{"formula": "triclinic V2Mg2O7", "case": "-3% biaxial strain parallel to (010)", "xc": "DFT-PBEsol", "εs": 12.1, "measured": "unstrained V2Mg2O7 (P-1): static permittivity = 10.5 (polycrystal, microwave dielectric measurement)"}
{"formula": "wurtzite SiC", "case": "+2.4% (11-20) biaxial strain, out-of-plane dimension fixed", "xc": "DFT-r2SCAN", "εs": 10.3, "measured": "unstrained SiC (α, P63mc): static permittivity = 9.7 (298 K)"}